Compound  Symmetry  System  Functional  Remark  Result  measured
cubic Laves phase YCo2  Fd-3m, cubic  -  PBEsol  -  density 7.830 g/cm³; mean distance to the nearest neighbour 2.637 Å; lattice constant a 7.053 Å; mean distance from the Y site to its 16 nearest neighbours 2.956 Å  a = 7.216 Å (Laves phase, X-ray powder diffraction)
Mg4ZnGa  P4/mmm, tetragonal  uniaxial [100] strain of -1.5%  optB88-vdW  -  theoretical band gap 0.00 eV  -
CoIn6  P4/mmm, tetragonal  uniaxial [100] strain of +2%, laterally clamped  PBEsol  -  density of states within about 0.2 eV of the Fermi level 0.625 states/eV per atom; energy relative to the unstrained cell 2.893 meV/atom; uniaxial stress, positive in tension 1.822 GPa  -
BaMnSb2O8  C2/m, monoclinic  ↑↑↓ spin order  PBE0-1/3  -  magnetic moment 0.08 μB/atom  -
C4H9NO4Te  Pc  -  r²SCAN+D4  -  volume 10.3 Å³/atom  -
SrAuO2  P4/mmm, tetragonal  -  mBEEF  -  theoretical band gap 0.00 eV  -
CrRh  Pmma, orthorhombic  sheared by +5.4% between the [010] and [001] axes  WC  -  density of states within about 0.2 eV of the Fermi level 1.026 states/eV per atom; mean Fermi velocity 3.369 10⁵ m/s  -
UGeTe  I4/mmm, tetragonal  -  PBEsol  -  lattice constant a 4.066 Å; lattice constant c 16.84 Å; density 10.45 g/cm³; mean distance to the nearest neighbour 2.943 Å  a = 4.106, c = 17.601 Å, density = 9.81 g/cm³ (tetragonal, X-ray density)
ZrIr2Pt  P4/mmm, tetragonal  -  PBEsol  -  formation energy -0.85 eV/atom  -
Al3PAs2  I-4m2, tetragonal  -  PBEsol  -  formation energy -0.47 eV/atom  -
FePt2Ni  P4/mmm, tetragonal  -  r²SCAN+SOC  -  density of states within about 0.2 eV of the Fermi level 0.606 states/eV per atom; largest spin moment on one atom 3.432 μB; largest orbital moment on one atom, in size 0.070 μB  -
C2N2Te  Cmce, orthorhombic  -  PBEsol0  -  theoretical smallest direct gap 4.972 eV; median energy of the optical transitions 9.087 eV  -
C10Cl4N4S4  P21/c, monoclinic  -  r²SCAN+D3(BJ)  -  density 1.978 g/cm³; mean distance to the nearest neighbour 1.470 Å; lattice constant a 6.910 Å; lattice constant b 6.145 Å; lattice constant c 17.80 Å; β of the conventional cell 97.71 °  -
NbFeBC  P4/nmm  -  LDA  -  magnetic moment 0.36 μB/atom  -
CoNi4Au3  Cmmm, orthorhombic  -  PBEsol  -  magnetic moment 0.49 μB/atom  -
PbGe2H6  C2/m, monoclinic  -  OFR2  doubtful: it includes the strain energy of another functional's geometry  formation energy 0.28 eV/atom  -
MoC  P-6m2, hexagonal  lattice parameters set to VC values  MACE-MPA-0 (machine-learned potential)  -  elastic constant C44 156.6 GPa; Poisson's ratio (Hill average) 0.354; longitudinal speed of sound in a polycrystal 9.239 km/s; transverse speed of sound in a polycrystal 4.387 km/s; elastic Debye temperature 695.2 K  unstrained MoC (hexagonal): Poisson's ratio = 0.204; unstrained MoC (phase not stated): Debye temperature = 620 K
Ir2Co3PtAl2  Pmmm  +0.5% biaxial strain in the (001) plane  PET-OMat-S (machine-learned potential)  -  energy relative to the unstrained cell 0.443 meV/atom; mean in-plane stress, positive in tension 1.074 GPa  -
SrCuO2  P4/mmm  on the lattice of SrAgO2  SevenNet-l3i5 (machine-learned potential)  -  bulk modulus 51 GPa  -
ordered In0.6Ga0.4As0.6Sb0.4  I-4m2, tetragonal  uniaxial [100] strain of -2.4%  TM  -  uniaxial stress, positive in tension -1.846 GPa  -
Rb2SrSn2S4  C2/m, monoclinic  (001) plane strained biaxially by +2%  r2SCAN  -  electron effective mass 0.44 m_e  -
BaRhIrSn2  I-4m2, tetragonal  -  LDA  -  theoretical band gap 0.00 eV  -
ordered HfNBr0.5I0.5  Pmm2, orthorhombic  -  rev-vdW-DF2  -  bulk modulus 42 GPa  -
W4ReMo3Sn4  Amm2, orthorhombic  (100) plane strained biaxially by -0.75%  HSE06  -  volume 18.1 Å³/atom  -
Ta2RuCo3  R-3m, rhombohedral  -  PBEsol  -  volume 12.9 Å³/atom  -
Pd2AgCu2In  P-6m2, hexagonal  at a pressure of 12 GPa  r2SCAN  -  density of states within about 0.2 eV of the Fermi level 0.331 states/eV per atom  -
Ag2HfWO6  R3, rhombohedral  -  TPSS  -  formation energy -1.85 eV/atom  -
Rb2BaZn2S4  P-1, triclinic  P-1 ordering, 25% unlike pairs  PET-MAD-S 1.6 (machine-learned potential)  -  formation energy -1.41 eV/atom  -
ZnSnAsP  I212121, orthorhombic  uniaxial [100] strain of +3.6%  HSE06  -  longest distance from P to its first shell of neighbours 2.542 Å; mean transverse strain -1.136 %  -
ordered In0.25Al0.75P0.75As0.25  Pmm2, orthorhombic  -  PBEsol  -  volume 22.2 Å³/atom  -
CrFe2Ni5  I4/mmm, tetragonal  (001) plane strained biaxially by -2%  r2SCAN  doubtful: it relaxed to a cell whose proportions differ from the given one's by over 8%  magnetic moment 1.61 μB/atom  -
B19 MoPt  -  (001) plane strained biaxially by -1.5%  PBEsol  -  density of states within about 0.2 eV of the Fermi level 0.680 states/eV per atom; mean Fermi velocity 3.948 10⁵ m/s; energy relative to the unstrained cell 13.28 meV/atom; mean in-plane stress, positive in tension -9.968 GPa  -